[r²SCAN] Ga2SeSTe (Cc, No. 9): optical transition energy (median) = 5.383 eV
[r²SCAN+D3(BJ)] Bi8SeS5 (C2/m): cell volume per atom = 28.8 Å3/atom
[rVV10] carbon tetrabromide (I-42m, No. 121), external pressure of 1 GPa: cell volume per atom = 26.7 Å3/atom; vs experiment: CBr4 (C2/c) at ambient pressure: volume 31.88 Å³/atom (diffraction)
[HSE12s] Sr2Pd4ZnSi3 (strontium palladium zinc silicide) (P-4m2, No. 115): bulk elastic modulus = 98 GPa
[HSE06+D3] C10H6Tl2F4N4 (C2/m, No. 12): mean bond length between the Tl site and its 4 nearest neighbours = 2.117 Å
[PBEsol+D3] Al2Te2S3 (C2/m) (remark: doubtful: it relaxed to a cell whose proportions differ from the given one's by over 8%): hole effective mass (harmonic mean over directions) = 0.206 m0
[r²SCAN] Ba3Lu2S6 (I4/mmm): hole effective mass (harmonic mean over directions) = 0.704 m0, optical transition energy (median) = 6.281 eV
[WC] iron diboride (P6/mmm, No. 191): average DOS within approximately ±0.2 eV of the Fermi level = 0.641 states/eV per atom, mean Fermi velocity ⟨vF⟩ = 3.378 10⁵ m/s, spin polarization near the Fermi level = -48.65 %, largest local magnetic moment (spin contribution) = 0.683 μB
[r²SCAN+D3(BJ)] NbSeS (Pm, No. 6): ΔHf = -1.12 eV atom⁻¹
[EAM (force field)] intermetallic WTaCo8Al2 (P3m1, No. 156): cell volume per atom = 13.2 Å3/atom
[r²SCAN+D3(BJ)] TiMo2S2Se4 (P3m1), -2% uniaxial strain along [1-100]: average DOS within approximately ±0.2 eV of the Fermi level = 0.225 states/eV per atom, E_strain = 4.343 meV per atom, uniaxial tensile stress (negative in compression) = -3.337 GPa
[HSE06] CdMg2Zn2SeTe4 (Cm): calculated electronic band gap = 1.72 eV
[r²SCAN] CsRbCa2Sb2 (P4mm), on the lattice of CsRbCa2Bi2: average electron effective mass = 0.25 m0
[HSE06] ordered Sr0.5Ca1.5IrAgN (Cmmm, No. 65): calculated electronic band gap = 0.00 eV
[HSE06] Na2UF8 (sodium uranium fluoride) (I4/mmm, No. 139), (001)-plane biaxial strain: +1.2%: calculated smallest valence-to-conduction band gap at the same k-point = 4.886 eV, hole effective mass (harmonic mean over directions) = 4.447 m0, E_strain = 0.487 meV per atom, average in-plane stress (σxx + σyy)/2 (tensile > 0) = 0.390 GPa
[r²SCAN] Hf2Ti4PdSb (hafnium titanium palladium antimonide) (Pm, No. 6): unit cell dimension a = 5.242 Å, b lattice parameter = 5.222 Å, cell parameter along the c axis = 5.290 Å, D_calc = 8.906 g/cm^3, mean nearest-neighbor separation = 2.634 Å, lattice angle β of the conventional cell = 90.14 deg